First-principles data

A neutral platinum antisite on the sulfur site in HfPtS₂Se₂ [P-3m1] (supercell size: 24 atoms) was studied in HSE06 hybrid DFT, where its computed max. energy gap near EF equals 1.544 eV and its computed HOMO-LUMO gap equals 1.544 eV.
A cadmium-on-thallium substitution in KTlI₂ [R-3m] (substitution level 1/7) was studied in HSEsol, where its computed max. energy gap near EF equals 1.744 eV, its computed HOMO-LUMO gap equals 0.960 eV, its net spin magnetic moment per cell equals 1 μ_B and its largest atomic spin magnetic moment equals 0.342 μ_B.
A neutral selenium antisite on the gold site in ordered K₀.₅Na₀.₅AuSe [Amm2] (supercell size: 24 atoms) was studied in mBEEF, where its computed max. energy gap near EF equals 1.985 eV and its computed HOMO-LUMO gap equals 0.000 eV.
Within r2SCAN meta-GGA, a neutral vacant nitrogen site (next to 3 Ga, 1 Sc and 2 Y) in YScGa₂N₄ [P2/m] (supercell size: 32 atoms) is found to have a computed max. energy gap near EF of 0.795 eV and a computed HOMO-LUMO gap of 0.192 eV.
The neutral tungsten self-interstitial in YWN₃ [Cmcm] (supercell size: 30 atoms) was studied in DFT-LDA, where its computed max. energy gap near EF equals 0.564 eV and its computed HOMO-LUMO gap equals 0.338 eV.
Within M08-SO, ordered CuAlSe₁.₅Te₀.₅ [C2] is found to have a computed max. energy gap near EF of 4.178 eV and a computed HOMO-LUMO gap of 4.178 eV.
Within HSE06 hybrid DFT, a cadmium-on-yttrium substitution in Y₂C₃N₆ [C2/m] (substitution level 1/8) is found to have a computed max. energy gap near EF of 2.895 eV, a computed HOMO-LUMO gap of 0.641 eV, a net spin magnetic moment per cell of 1 μ_B and a largest atomic spin magnetic moment of 0.219 μ_B.
A neutral P-on-Zn antisite in AcZn2PN4 [I-42m] (32-atom cell) was studied in DD-r2SCANH, where its computed max. energy gap near EF equals 1.898 eV, its computed HOMO-LUMO gap equals 1.898 eV, its net spin magnetic moment per cell equals 1 μ_B and its largest atomic spin magnetic moment equals 0.183 μ_B.
Within HSE06+D3(BJ), Cl substituting for Se (site 2 of 3) in ZrPt2S3Se3 [P3m1] (1 in 12) is found to have a computed max. energy gap near EF of 0.713 eV and a computed HOMO-LUMO gap of 0.000 eV.
Within M06, a neutral aluminum antisite on the yttrium site in YGa₂AlN₄ [Pmm2] (supercell size: 32 atoms) is found to have a computed max. energy gap near EF of 3.688 eV and a computed HOMO-LUMO gap of 3.688 eV.
Within r2SCAN meta-GGA, a magnesium-on-zinc substitution in chalcopyrite ZnSiAs₂ [I-42d] (substitution level 1/10) is found to have a computed max. energy gap near EF of 1.448 eV and a computed HOMO-LUMO gap of 1.448 eV. Experiment gives undoped ZnSiAs2 (I-42d) a band gap of 1.74 eV (experimental pseudodirect gap quoted from Landolt-Börnstein).
Within HSE06@PBE, ordered Cd₀.₅Zn₀.₅S₀.₇₅Se₀.₂₅ [P3m1] is found to have a computed max. energy gap near EF of 2.147 eV and a computed HOMO-LUMO gap of 2.147 eV.
Within HSE06 hybrid DFT, H substituting for O in AuOCl [R-3] (1 in 12) is found to have a computed max. energy gap near EF of 1.224 eV, a computed HOMO-LUMO gap of 1.224 eV, a net spin magnetic moment per cell of 1 μ_B and a largest atomic spin magnetic moment of 0.278 μ_B.
A tungsten-on-magnesium substitution in karrooite (MgTi₂O₅) [Cmcm] (substitution level 1/6) was studied in HSE06 hybrid DFT, where its computed max. energy gap near EF equals 3.243 eV, its computed HOMO-LUMO gap equals 0.304 eV and its net spin magnetic moment per cell equals 4 μ_B. When undoped MgTi2O5 (pseudobrookite, Cmcm) is measured, the band gap is 3.4 eV.
A neutral vacant cadmium site (site 1 of 6) in Cd₆S₅Te [Cm] (supercell size: 36 atoms) was studied in HSE06 hybrid DFT, where its computed max. energy gap near EF equals 1.653 eV and its computed HOMO-LUMO gap equals 0.000 eV.
Within r2SCAN meta-GGA, a magnesium-on-barium substitution in rock-salt BaO [Fm-3m] (substitution level 1/16) is found to have a computed max. energy gap near EF of 2.653 eV and a computed HOMO-LUMO gap of 2.653 eV. In the lab, undoped BaO (Fm-3m) shows a band gap of 3.95 eV.
Within HSE06 hybrid DFT, O substituting for S in Zn4S2SeTe [P-4m2] (1 in 8) is found to have a computed max. energy gap near EF of 1.377 eV and a computed HOMO-LUMO gap of 1.377 eV.
Within DD-r2SCANH, I substituting for Br in Cs2SnBr2Cl4 [I4/mmm] (1 in 8) (remark: doubtful) is found to have a computed max. energy gap near EF of 4.548 eV.
A cadmium-on-manganese substitution in quadruple perovskite YMn₃Al₄O₁₂ (substitution level 1/6) was studied in HSE06 hybrid DFT (remark: not the ground state; doubtful), where its computed max. energy gap near EF equals 2.871 eV, its computed HOMO-LUMO gap equals 0.829 eV and its net spin magnetic moment per cell equals 19 μ_B.
Within DD-RSH-CAM, a neutral O vacancy (site 2 of 4) in Mg2ZnO3 [Cmmm] (48-atom cell) is found to have a computed max. energy gap near EF of 4.404 eV and a computed HOMO-LUMO gap of 4.404 eV.
Within HSE06 hybrid DFT, Sb substituting for Bi in Mg2YBiO6 [R3] (1 in 4) is found to have a computed max. energy gap near EF of 3.547 eV and a computed HOMO-LUMO gap of 3.547 eV.
Within r2SCAN meta-GGA, Ga₆Al₁₅Si₂P₁₉ [Cm] (two dopants in close proximity) is found to have a computed max. energy gap near EF of 0.820 eV and a computed HOMO-LUMO gap of 0.000 eV.
Within r2SCAN meta-GGA, a selenium-on-oxygen substitution (site 2 of 3) in CsLi₂H₃O₃ [P2₁/m] (substitution level 1/12) is found to have a computed max. energy gap near EF of 3.356 eV and a computed HOMO-LUMO gap of 3.356 eV.
Within EV93, a neutral vacant zinc site (site 1 of 7) in ordered Hg₀.₁₂₅Zn₀.₈₇₅S₀.₈₇₅Te₀.₁₂₅ [Pm] (supercell size: 32 atoms) (remark: doubtful: the moment doesn't fit the electron count, so bands are partly filled on this k-mesh) is found to have a computed max. energy gap near EF of 1.558 eV and a computed HOMO-LUMO gap of 0.000 eV.
A tellurium-on-polonium substitution in Rb₂PoCl₆ [I4/m] (substitution level 1/4) was studied in HSE06 hybrid DFT, where its computed max. energy gap near EF equals 3.628 eV and its computed HOMO-LUMO gap equals 3.628 eV.
Within TM, ordered Ga₀.₃₇₅Al₀.₆₂₅P [R3m] is found to have a computed max. energy gap near EF of 1.515 eV and a computed HOMO-LUMO gap of 1.515 eV.
Within GGA-PBEsol, a neutral Te vacancy (next to 2 Cd and 2 Mg) in Mg2CdZnTe4 [Pmm2] (32-atom cell) is found to have a computed max. energy gap near EF of 1.758 eV and a computed HOMO-LUMO gap of 1.758 eV.
A neutral Gd vacancy in GdInO3 [Pnma] (40-atom cell) was studied in HSE06 hybrid DFT (remark: doubtful), where its computed max. energy gap near EF equals 2.685 eV, its computed HOMO-LUMO gap equals 0.097 eV and its largest atomic spin magnetic moment equals 6.934 μ_B.
Within GAM, Si substituting for Ge (site 1 of 2) in Ag4HgGe2S7 [Cc] (1 in 4) is found to have a computed max. energy gap near EF of 1.095 eV and a computed HOMO-LUMO gap of 1.095 eV.
A neutral vacant gold site in AgAuS [P2₁/m] (supercell size: 36 atoms) was studied in rVV10, where its computed max. energy gap near EF equals 0.756 eV and its computed HOMO-LUMO gap equals 0.000 eV.
Ag₂HgSnTe₄ [I-42m] was studied in HSE06 hybrid DFT, where its computed max. energy gap near EF equals 0.259 eV and its computed HOMO-LUMO gap equals 0.259 eV.
MgTl2SnS4 [I-42m] was studied in WC, where its computed max. energy gap near EF equals 0.794 eV and its computed HOMO-LUMO gap equals 0.794 eV.